Computed values

r²SCAN predicts that cubic Ca<sub>6</sub>SnSiN<sub>2</sub> [Fm-3m, cubic] has a ρ of 3.049 g/cm³, a mean NN distance of 2.618 Å, a length of lattice vector a of 9.671 Å and a mean distance d<sub>avg</sub> of the 12 nearest atoms from the Sn site of 3.419 Å. PBEsol gives trigonal Y<sub>2</sub>InN<sub>3</sub> [P-3m1, trigonal] an effective mass of electrons of 0.42 m_0. r²SCAN gives Nb2C [P-3m1] (remark: without LO-TO splitting) an ω<sub>max</sub>(Γ) of 614 1/cm. PBEsol predicts that rhombohedral KBe<sub>2</sub>BO<sub>3</sub>F<sub>2</sub> [R32, rhombohedral] has an average volume per atom of 12 A^3/atom. As measured, it has a volume of 11.78 Å³/atom (diffraction). PBE predicts that galena (lead sulphide) (+0.75% isotropic strain within the (001) plane) (remark: without LO-TO splitting) has an ω<sub>max</sub>(Γ) of 39 1/cm. Experimentally, unstrained PbS (Fm-3m) has a highest zone-centre phonon of 65 cm⁻¹ (at 300 K). r²SCAN predicts that TaAsCl [R3m] has a DOS within ~0.2 eV of E<sub>F</sub> of 0.472 states/eV per atom and an average v<sub>F</sub> of 4.071 10⁵ m/s. r²SCAN gives a free-standing 2D crystal of cadmium(II) oxide (remark: doubtful) a formation energy per atom of -0.8 eV per atom. PBE+U gives tetragonal BaSnHf<sub>2</sub>O<sub>6</sub> [P4/mmm, tetragonal] (remark: doubtful) an effective mass of electrons of 0.85 m_0. PBE+D3(BJ) predicts that hexagonal InGaSe<sub>2</sub> [P-6m2, hexagonal] has a computed band-gap energy of 0.4 eV. PBE gives a free-standing 2D crystal of Hf<sub>2</sub>TiS<sub>3</sub>Se<sub>3</sub> (in-plane strain: +3%, biaxial) a mean NN distance of 2.546 Å, a geometric thickness (center to center of the outermost atoms) of 2.896 Å, a min. Ti–1NN distance of 2.493 Å and a d<sub>max</sub> from Ti to its first coordination shell of 2.614 Å. PBEsol predicts that trigonal Ga<sub>3</sub>AlN<sub>2</sub>P<sub>2</sub> [P3m1, trigonal] (-1% isotropic strain within the (11-20) plane) has a length of lattice vector a of 3.483 Å, a length of lattice vector c of 11.54 Å, a ρ of 4.427 g/cm³, a mean NN distance of 2.036 Å, a min. P–1NN distance of 2.245 Å and a d<sub>max</sub> from P to its first coordination shell of 2.330 Å. MACE-MPA-0 (machine-learned potential) predicts that tetragonal Ca<sub>4</sub>BiSbO [I4mm, tetragonal] has a min. optical phonon freq. at Γ (imag. as negative) of 65.87 1/cm. PBE+D3(BJ) predicts that AlB5N6 [P-6m2] (at 2 GPa) has an average volume per atom of 9 A^3/atom. PBE predicts that orthorhombic HfTiSiGe [Pmm2, orthorhombic] (under 8 GPa) has a length of lattice vector a of 3.747 Å, a unit-cell parameter b of 7.494 Å, a length of lattice vector c of 4.532 Å, a ρ of 8.537 g/cm³, a mean NN distance of 2.616 Å and a min. Hf–1NN distance of 2.717 Å. SevenNet-0 (machine-learned potential) gives LuGaO3 [P63/mmc] an average volume per atom of 12 A^3/atom. TPSS gives Mn6Co2CN [P4/mmm] a computed band-gap energy of 0.0 eV. LAK gives hexagonal Ru<sub>3</sub>Si<sub>2</sub> [P-6m2, hexagonal] a DOS within ~0.2 eV of E<sub>F</sub> of 0.895 states/eV per atom. MACE-MPA-0 (machine-learned potential) predicts that 2H-aluminium phosphide (+2% isotropic strain within the (0001) plane) has a min. optical phonon freq. at Γ (imag. as negative) of 110.1 1/cm. PBEsol gives hexagonal LiCuSb [P6<sub>3</sub>mc, hexagonal] a formation energy per atom of -0.3 eV per atom. LDA predicts that cubic AgCu<sub>2</sub>Al [F-43m, cubic] has a formation energy per atom of -0.1 eV per atom. r²SCAN predicts that trigonal Mg<sub>4</sub>As<sub>2</sub>O<sub>9</sub> [P-3c1, trigonal] (-3.6% isotropic strain within the (0001) plane) has a computed minimum vertical band gap of 4.113 eV. LDA predicts that orthorhombic silicon(IV) selenide [Ibam, orthorhombic] (-1.5% isotropic strain within the (100) plane) has an average volume per atom of 26 A^3/atom. Experimentally, unstrained SiSe2 (Ibam) has a volume of 28.25 Å³/atom (diffraction). HSE06 predicts that orthorhombic disilicon dinitride oxide [Cmc2<sub>1</sub>, orthorhombic] (-3% isotropic strain within the (010) plane) has a computed band-gap energy of 7.0 eV. HSE06@PBE gives cubic Ba<sub>2</sub>ZrSnO<sub>6</sub> [Fm-3m, cubic] a computed band-gap energy of 6.0 eV. Experiment gives BaZr0.5Sn0.5O3 (alloy, Pm-3m) a band gap of 4.2 eV (UV-vis diffuse reflectance at room temperature).